Within BEEF-vdW, ordered AgBr0.75I0.25 (space group I-42m) is found to have a calculated widest gap near the Fermi level of 1.431 eV and a calculated gap between filled and empty levels of 1.431 eV. In the lab, AgBr0.75I0.25 (alloy, Fm-3m) shows a band gap of 2.45 eV (4.2 K, analysis of the indirect optical absorption edge).